{"compound": "Ba₃SrO₃", "space_group": "R3m", "method": "hybrid DFT (HSE06)", "calculated band gap E_g [eV]": 0.58}
{"compound": "LaPd₂Sn", "space_group": "R3̄m", "method": "hybrid DFT (HSE06)", "bulk modulus B_0 [GPa]": 80}
{"compound": "La₂Rh₃Ge", "space_group": "R3̄m", "system": "ε_biax = -4.5% in the (0001) plane", "method": "HSEsol", "calculated band gap E_g [eV]": 0.00}
{"compound": "Re₅Ga", "space_group": "Cmmm", "system": "ε_biax = -3% in the (100) plane", "method": "DFT (PBEsol)", "N(E) within ~0.2 eV of E_F [states/eV per atom]": 0.911, "strain energy per atom [meV/atom]": 38.57, "mean in-plane normal stress in the tension-positive convention [GPa]": -15.02}
{"compound": "Ag3PtCu2Al2", "space_group": "Fmmm", "method": "DFT (PBEsol)", "volume per atom [Å^3/atom]": 14.5}
{"compound": "Zr₂Tl", "space_group": "I4/mmm", "method": "hybrid DFT (HSE06)", "N(E) within ~0.2 eV of E_F [states/eV per atom]": 0.512, "⟨v_F⟩ [10⁵ m/s]": 4.632, "elastic constant C11 [GPa]": 89.35, "elastic constant C12 [GPa]": 152.1, "elastic constant C13 [GPa]": 91.38, "elastic constant C33 [GPa]": 116.3}
{"compound": "B3 BeSe", "method": "DFT (r2SCAN)", "average lattice thermal conductivity at 300 K [W m-1 K-1]": 102.5, "average κ_L at 300 K (isotopically pure) [W m-1 K-1]": 247.5}
{"compound": "hcp Ag", "space_group": "P63/mmc", "system": "-1% biaxial strain in the (11-20) plane", "method": "HSEsol", "volume per atom [Å^3/atom]": 16.8, "experiment": "unstrained Ag (P63/mmc): volume 17.81 Å³/atom (diffraction)"}